Simulation summary

Compound & Space group & Case & Theory & Calculated band gap [eV] & lab value \\
\hline
Mn2CoGaN & P4/mmm & - & LDA (VWN) & 0.00 & - \\
V2RuFe intermetallic & #123 & (110)-oriented surface, 8.3 Å thick & PBEsol & 0.00 & - \\
ordered In0.625Ga0.375Te & #5 & - & r²SCAN & 0.44 & - \\
SiGeO4 & C2221 & - & HSE06 & 6.33 & - \\
tin lead oxide SnPb3O4 & #107 & - & rVV10 & 0.89 & - \\
Bi2O2Se(101) surface & #139 & 7.4 Å thick & PBEsol & 1.69 & - \\
BN & P-6m2 & sheet, 4 layers & HSE06@PBE & 5.64 & BN (P-6m2): optical gap = 5.83 eV (film, 1 layer, UV-vis absorption) \\
zinc-blende CuCl & - & - & B3PW91 & 2.01 & band gap = 3.39 eV (2 K) \\
ordered Hf0.5Ti0.5NCl & #11 & two-dimensional crystal, thickness of 2 layers & GLLB-SC & 2.30 & - \\
AuAg & P-6m2 & (11-20) surface, 5.9 Å film & PBE & 0.00 & - \\
NbFeSb & F-43m & - & LDA & 0.52 & band gap = 0.51 eV (at an unstated temperature, from high-temperature transport measurements) \\
LiSbTe2(11-20) surface & #166 & 8.5 Å thick & PBEsol & 0.60 & - \\
GeSiCSn & R3m & (11-20) surface, 5.7 Å film & PBE & 0.00 & - \\
vacancy-ordered double perovskite Cs2TeCl6(111) surface & - & 18.1 Å thick & revTPSS & 2.77 & bulk Cs2TeCl6 (Fm-3m): optical gap = 2.51 eV (powder, optical absorption edge) \\
rock-salt InN(110) surface & - & 11.5 Å thick & PBE & 0.00 & bulk InN (P63mc): band gap = 0.7 eV (300 K, direct) \\
cadmium sulfide CdS & #194 & - & HSE06@PBE & 1.65 & CdS (phase not stated): band gap = 2.4 eV (bulk macrocrystals) \\
indium aluminum arsenide InAl2As3 & #119 & (100)-oriented surface, 4.1 Å thick & HSE06@PBE & 2.26 & - \\
ordered HfS1.5Se0.5 & #8 & two-dimensional crystal, thickness of 2 layers & PBE0@PBE & 2.45 & - \\
Pb3S2Se(001) surface & #71 & 12.7 Å thick & HSE06 & 1.50 & - \\
tantalum oxide Ta2O5 & #65 & (100)-oriented surface, 3.9 Å thick & PBE & 3.01 & bulk Ta2O5 (phase not stated): band gap = 4.1 eV (approximate value) \\
Pt5Rh3 intermetallic & #139 & - & r²SCAN & 0.00 & - \\
PbCdSSe(11-20) surface & #160 & 4.0 Å thick & r²SCAN & 2.12 & - \\
calcium fluoride CaF2 & #62 & (010)-oriented surface, 5.5 Å thick & vdW-DF-C09 & 7.09 & bulk CaF2 (fluorite, Fm-3m): band gap = 12.0 eV \\
TiNbMo2 intermetallic & #44 & (010)-oriented surface, 8.9 Å thick & PBE & 0.00 & - \\